Crystal  Space group  System  experiment  Theory  Remark  Result
niobium phosphide  #109  (110) face, 5.9 Å film  -  SevenNet-0 (machine-learned potential)  -  surface energy γ 1.70 J/m2
ZrTi<sub>3</sub>O<sub>8</sub>  #6  neutral Ti monovacancy (site 2 of 3), 24-atom cell  -  PBEsol+U  doubtful: differences from other cells or methods may come from unequal k-meshes, smearings or other settings  maximum local spin moment 0.847 μ_B
NiFe  #187  (11-20) face, 7.4 Å film  -  RPBE  -  work function φ 3.68 eV
W2Mo3S3Se7  Cm  -  -  r²SCAN  doubtful: it includes the strain energy of another functional's geometry  E<sub>form</sub> -0.78 eV per atom
K2NaLiTa4O12  Amm2  -  -  GGA-PBE  doubtful: it includes the strain energy of another functional's geometry  formation energy referenced to the Pmm2 phases of KLiTa<sub>2</sub>O<sub>6</sub> and KNaTa<sub>2</sub>O<sub>6</sub> 1.341 meV atom⁻¹
rock-salt titanium mononitride  -  (001) face, 6.3 Å film  -  LDA  -  N(E) within ~0.2 eV of E<sub>F</sub> 0.386 states/eV per atom
1T-PtSe2  P-3m1  -  -  rev-vdW-DF2  -  N(E) within ~0.2 eV of E<sub>F</sub> 0.235 states/eV per atom
HfZrSe<sub>4</sub>  #11  (010) face, 4.0 Å film  -  GGA-PBE  -  surface energy γ 0.25 J/m2
zinc-blende aluminum arsenide  -  (110) face, 18.1 Å film  AlAs (zincblende, F-43m): electron affinity = 3.51 eV (298 K)  GGA-PBEsol  -  electron affinity χ 4.51 eV
WMoGe<sub>2</sub>Si<sub>2</sub>  #38  (010) face, 4.6 Å film  -  GGA-PBE  -  mean nearest-neighbour distance 2.548 angstrom; z<sub>max</sub> − z<sub>min</sub> of the slab's atomic positions 3.121 angstrom; smallest interatomic separation 2.480 angstrom
chalcopyrite silver thiogallate  -  -  volume = 21.30 Å³/atom (diffraction)  GGA-PBE  -  cell volume per atom 22.1 Å³ per atom
CoFe  -  (010)-cut slab, about 10 Å thick ({110} on the underlying cubic axes)  -  GGA-PBE  -  magnetic moment 2.24 Bohr magnetons per atom
ScAg2  I4/mmm  (100) surface, 5.4 Å film  -  GGA-PBEsol  doubtful: it includes the strain energy of another functional's geometry  surface energy γ 1.62 J/m2
MgPb  #51  (001) face, 10.7 Å film  -  LDA  -  work function φ 3.73 eV
CrB-type nickel monoboride  -  neutral B monovacancy, 24-atom cell, B-rich  -  r²SCAN  doubtful: it includes the strain energy of another functional's geometry  energy of formation 0.33 eV
YLuSi<sub>2</sub>O<sub>7</sub>  #5  -  -  SevenNet-l3i5 (machine-learned potential)  -  compression modulus 145 GPa
Ti<sub>3</sub>Co<sub>4</sub>Al<sub>5</sub>  #6  -  -  r²SCAN  -  N(E) within ~0.4 eV of E<sub>F</sub> 0.685 states/eV per atom
TiNbC2  R-3m  neutral Ti vacancy, 28-atom cell  -  GGA-PBEsol  -  average nearest-neighbor outward relaxation at the defect site 0.061 angstrom; max. displacement of host atoms 0.078 angstrom
boron arsenide  -  (110)-cut slab, about 14 Å thick, with P for the outermost As  -  GGA-PBEsol  -  IP 5.05 eV
wurtzite-derived magnesium germanium nitride  -  (100) face, 8.2 Å film  MgGeN2 (Pna21): band gap = 4.28 eV (film, optical transmittance)  GGA-PBEsol  -  calculated smallest valence-to-conduction band gap at the same k-point 1.430 eV
Ta<sub>2</sub>V  #69  (001) face, 13.3 Å film  -  LDA  -  N(E) within ~0.2 eV of E<sub>F</sub> 1.311 states/eV per atom
CoNiGe<sub>2</sub>  #31  (100) face, 3.4 Å film  -  GGA-PBE  -  work function φ 4.49 eV
α-quartz silicon dioxide  #152  (0001) face, 12.7 Å film  bulk SiO2 (α-quartz, P3121): band gap = 8.9 eV  HSEsol  -  calculated VBM–CBM gap 5.37 eV
Ga<sub>5</sub>Al<sub>2</sub>As<sub>7</sub>  #8  neutral As self-interstitial, 42-atom cell  -  GGA-PBEsol  -  calculated energy of the lowest unoccupied state relative to the highest occupied state 0.000 eV